Ir2Si (Pnma): calculated and measured properties

### Thermal expansion at 300 K
| source | value | notes |
|---|---|---|
| r²SCAN | 7 10⁻⁶/K | calculated |
| expt. | 9.37 10⁻⁶/K | powder, 298 to 1373 K, high-temperature X-ray diffraction |

### Density
| source | value | notes |
|---|---|---|
| LDA | 17.38 g/cm³ | calculated |
| PBEsol | 17.12 g/cm³ | calculated |
| r²SCAN | 16.98 g/cm³ | calculated |
| expt. | 17.066 g/cm³ | X-ray |